DFT results

marcasite-type FeSe2 was studied in PBE0, where its B0 equals 108 GPa. In experiments on FeSe2 (Pnnm), the bulk modulus is 114.1 GPa (marcasite-type orthorhombic, single crystal, 300 K, single-crystal X-ray microdiffraction in diamond anvil cell).
rock-salt EuO was studied in r²SCAN, where its calculated band-gap energy equals 0.0 eV. Experimentally, it has a band gap of 1.1 eV (rocksalt).
Within MS2, beta-brass (CuZn) (space group #221) is found to have a C33 of 149 GPa, a C44 of 98.9 GPa and a C66 of 98.9 GPa. In experiments on CuZn (Pm-3m), the C44 is 82 GPa (B2, single crystal, 298 K).
Within r²SCAN+D4, InVO4 (space group #63) is found to have a volume per atom of 13 Å³ per atom. In experiments on it, the volume is 13.53 Å³/atom (diffraction).
half-Heusler HfPdSn (space group #216) was studied in HSE06, where its volume per atom equals 21 Å³ per atom. Experimentally, it has a volume of 20.83 Å³/atom (diffraction).
double perovskite Cs2NaBiCl6 was studied in r²SCAN, where its cohesive energy (Ec) equals 3.13 eV/atom.
Na6Si3OS8 (space group #14) was studied in r²SCAN, where its volume per atom equals 22 Å³ per atom.
Ba2TbNbO6 (space group #87) was studied in r²SCAN, where its static dielectric constant equals 44. In experiments on Ba(Tb0.5Nb0.5)O3 (alloy), the static permittivity is 39 (ceramic, microwave frequency).
Within r²SCAN+rVV10, chalcopyrite ZnSnP2 (space group #122) (remark: without LO-TO splitting) is found to have a highest Γ-point phonon frequency of 360 cm^-1.
Within r²SCAN, rock-salt CsF (space group Fm-3m) is found to have a static dielectric constant of 8. Experiment gives it a static permittivity of 7.77 (NaCl structure, 200 K).
Within PBE, cubic RbCaF3 is found to have an a-axis lattice constant of 4.514 Å. As measured, RbCaF3 (Pm-3m) has a = 4.455 Å (cubic perovskite).
Within B3LYP, chalcopyrite AgInTe2 is found to have a formation energy per atom of -0.5 eV/atom. In experiments on it, the formation enthalpy is -123 kJ/mol.
Within PBEsol, SnGeS3 (space group P21/c) is found to have an a-axis lattice constant of 7.222 Å, a lattice parameter b of 10.040 Å, a lattice constant c of 6.826 Å and a β of 105.14 degrees. As measured, it has b = 10.22, c = 6.873 Å (on the paper's own axes).
Within r²SCAN+D3, LaCuOTe (space group #129) is found to have an a-axis lattice constant of 4.159 Å and a lattice constant c of 9.273 Å. When it is measured, a = 4.178 Å (single crystal, 153 K, single-crystal X-ray diffraction).
NbRh3 (space group #221) was studied in vdW-DF-cx, where its polycrystalline shear modulus G equals 163 GPa, its polycrystalline elastic modulus E equals 410 GPa, its isotropic Poisson's ratio equals 0.256, its C11 equals 440 GPa, its C12 equals 199 GPa and its C13 equals 199 GPa.
MnAl2O4 spinel was studied in vdW-DF2, where its C33 equals 244 GPa, its C44 equals 96.5 GPa and its C66 equals 96.5 GPa. When it is measured, the C44 is 124.9 GPa (single crystal, Brillouin scattering).